First-principles data

| crystal | space group | system | functional | remark | highest optical phonon frequency at Γ [cm⁻¹] | experimental value |
|---|---|---|---|---|---|---|
| InGaO₃ | R3c, No. 161 | - | SevenNet-l3i5 (machine-learned potential) | without LO-TO splitting | 604 | - |
| SrHfO₃ | Amm2, No. 38 | - | GGA-PBEsol | without LO-TO splitting | 597 | - |
| Zn2SeTe | P2 | - | MACE-MPA-0 (machine-learned potential) | without LO-TO splitting | 201 | - |
| Cd5HgSe5Te | P3m1 | - | Stillinger-Weber (force field) | without LO-TO splitting | 254 | - |
| ZrWS8 | P422 | - | PET-OMat-S (machine-learned potential) | without LO-TO splitting | 398 | - |
| Hf₃Zr₃Ge₂O₁₆ | C2, No. 5 | - | MACE-MPA-0+D3(BJ) (machine-learned potential) | without LO-TO splitting | 752 | - |
| MgZnSSe | R3m, No. 160 | - | GGA-PBEsol | without LO-TO splitting | 345 | - |
| CaZn2P2 | P-3m1 | +3% biaxial strain in the (10-10) plane | MACE-MPA-0+D3(BJ) (machine-learned potential) | without LO-TO splitting | 283 | - |
| Zr₃Si₃N₈ | R3̄m, No. 166 | - | PET-OMat-S (machine-learned potential) | without LO-TO splitting | 823 | - |
| rock-salt NaF | Fm3̄m, No. 225 | under biaxial strain of +2% in the (111) plane, other dimensions fixed | GGA-PBE | without LO-TO splitting | 207 | unstrained NaF (Fm-3m): highest zone-centre phonon = 250.5 cm⁻¹ |
| Sc2InN3 | P-3m1 | +1% biaxial strain in the (0001) plane | r2SCAN+D3(BJ) | without LO-TO splitting | 629 | - |
| PaOBr3 | C2/m | +3.6% shear strain between [100] and [010] | r2SCAN+D3(BJ) | without LO-TO splitting | 579 | - |
| K₂TaNbO₆ | Fm3̄m, No. 225 | - | MACE-MPA-0 (machine-learned potential) | without LO-TO splitting | 863 | - |
| w-BN | - | uniaxial [112̄0] strain of -2.4% | GGA-PBE | without LO-TO splitting | 1126 | unstrained BN (hexagonal, AA' stacking, P63/mmc): highest zone-centre phonon = 1366 cm⁻¹ (Raman spectroscopy) |
| LiAuB₂C₂ | Imm2, No. 44 | - | PET-OMAD-S (machine-learned potential) | without LO-TO splitting | 1119 | - |
| AgIn | P4/mmm, No. 123 | +2.4% isotropic strain within the (001) plane | GGA-PBE | without LO-TO splitting | 121 | - |
| wurtzite SiGe | P63mc | +2% uniaxial strain along [1-100], other dimensions held | r²SCAN | without LO-TO splitting | 407 | Si0.5Ge0.5 (diamond-type random alloy, Fd-3m): highest zone-centre phonon = 490 cm⁻¹ (film, 300 K, Raman scattering) |
| PbGe | F4̄3m, No. 216 | using the SnGe cell parameters | GGA-PBEsol | without LO-TO splitting | 209 | - |
| LiBiMoO₆ | Imma, No. 74 | - | PET-MAD-S 1.6+D3(BJ) (machine-learned potential) | without LO-TO splitting | 927 | - |
| ScNiAs | F4̄3m, No. 216 | - | GGA-PBEsol | without LO-TO splitting | 271 | - |
| rutile ZnF2 | P42/mnm | +2.4% biaxial strain in the (001) plane, other dimensions held | GGA-PBE | without LO-TO splitting | 447 | unstrained ZnF2 (rutile, P42/mnm): highest zone-centre phonon = 522 cm⁻¹ (B2g Raman) |
| In₂GaSb₃ | P3m1, No. 156 | - | GGA-PBE | without LO-TO splitting | 183 | - |
| Si₂GeSn | P4̄m2, No. 115 | -1% isotropic strain within the (110) plane | GFN1-xTB (tight binding) | without LO-TO splitting | 356 | - |
| ScTaO4 | P-4m2 | - | GGA-PBE | without LO-TO splitting | 663 | - |
| CdS | F-43m | on the lattice of CdSe | PET-OMat-S (machine-learned potential) | without LO-TO splitting | 162 | unstrained CdS (phase not stated): zone-centre TO phonon = 232 cm⁻¹ (single crystal, 80 K, A1 and E1 not separated, Raman scattering) |
| AuTlSe2 | I-4m2 | - | LDA | doubtful: it relaxed to a cell whose proportions differ from the given one's by over 8%; without LO-TO splitting | 172 | - |
| GeS₂O₆ | P2₁/c, No. 14 | - | MACE-MPA-0 (machine-learned potential) | without LO-TO splitting | 879 | - |
| CaZn₂Ga₂ | P4/nmm, No. 129 | - | PET-OMAD-S (machine-learned potential) | without LO-TO splitting | 233 | - |
| Ni₂TeO | P4/mmm, No. 123 | - | CHGNet 0.3.0 (machine-learned potential) | not the ground state; without LO-TO splitting | 353 | - |
| InAg₃O₂ | R3̄m, No. 166 | - | r2SCAN+D3(BJ)-ATM | without LO-TO splitting | 465 | - |
| CdZnS₂ | P3m1, No. 156 | +2% isotropic strain within the (0001) plane | GGA-PBEsol | without LO-TO splitting | 318 | - |
| LiBiBr₄ | R3̄m, No. 166 | - | PBE+D3(BJ) | without LO-TO splitting | 222 | - |